First-principles data

crystal  symmetry  system  theory  remark  result  measured
CdZn3BiSb7  P21, #4  -  r2SCAN+rVV10  -  mass per unit volume 5.88 g cm⁻³; formation energy ΔEcp relative to the most competing phases 44 meV per atom; crystal binding energy relative to isolated atoms 2.39 eV atom⁻¹  -
ScRh2In  Fm-3m  -  r2SCAN meta-GGA  -  mass per unit volume 9.30 g cm⁻³; formation energy ΔEcp relative to the most competing phases -45 meV per atom; crystal binding energy relative to isolated atoms 5.25 eV atom⁻¹; DOS at EF 0.16 per eV per atom  -
La3Cu3BiSb3(10-10) surface  R3c, #161  -  r2SCAN meta-GGA  may be polar  specific surface energy 0.99 J/m2  -
Ga2Al4O9  P63cm  -  HSE06 hybrid DFT  -  calculated minimum vertical gap between the valence and conduction bands 4.62 eV; calculated band gap with SOC 4.62 eV  -
CrFeAl4  P4/mmm, #123  -  r2SCAN meta-GGA  -  mass per unit volume 4.48 g cm⁻³; formation energy ΔEcp relative to the most competing phases 45 meV per atom; crystal binding energy relative to isolated atoms 3.94 eV atom⁻¹; DOS at EF 0.10 per eV per atom  -
BeGaBO4  I212121  -  r2SCAN meta-GGA  -  magnetization M 0.00 μB/atom  -
ZnInPS  R3m, #160  temperature: 300, grain: 20, mass of: Zn, mass: 112.4  Boltzmann equation in r2SCAN+rVV10, with Zn's mass set to 112.4  -  mean phonon thermal conductivity κph for 20 nm grains at 300 K from the Boltzmann transport equation with r2SCAN force constants and an altered mass for one atomic species 2.66 W m-1 K-1  -
Cd2Si2AsP3  C2  carriers: holes  a thermal average over PBEsol's bands (fitted to HSE06's, with spin-orbit coupling)  -  conductivity effective mass of holes from the HSE06 band structure 0.389 mₑ  -
Hg2GeTe4  I-4, #82  temperature: 300  r2SCAN+rVV10  -  lattice contribution to the thermal conductivity at 300 K, maximized over direction (Boltzmann equation, r2SCAN functional) 1.25 W m-1 K-1; isotope-pure κph at T = 300 K, averaged over directions (BTE, r2SCAN) 1.11 W m-1 K-1; relative weight of four-phonon processes in the scattering of heat-conducting phonons at 300 K (r2SCAN Boltzmann transport) 17.1 %; phonon mean-free-path at a normalised accumulated thermal conductivity of 0.5 at 300 K (Peierls–Boltzmann equation, r²SCAN) 58.4 nm; r2SCAN phonon thermal conductivity in the a direction at 300 K from Boltzmann transport theory 1.25 W m-1 K-1; lattice thermal cond. κ_latt ∥ b (T = 300 K, r2SCAN, Boltzmann eq.) 1.25 W m-1 K-1  thermal conductivity = 1 W/(m K) (polycrystal, 323 K, less the electrons' part)
Na4Ag2O  I4/mmm, #139  spin-orbit: if heavy  r2SCAN meta-GGA  -  electrical resistivity of a square nanowire 8 nm wide at 300 K (r2SCAN, with any SOC correction) 31.8 uOhm cm  -
SrBeSi  P63/mmc, #194  -  r2SCAN, at 300 K with vibrations  -  vibrationally corrected r²SCAN volume at 300 K 21.93 Å^3/atom  -
InSn2SbO8  C2/c  -  r2SCAN meta-GGA  -  cell volume per atom 11.9 Å^3/atom  -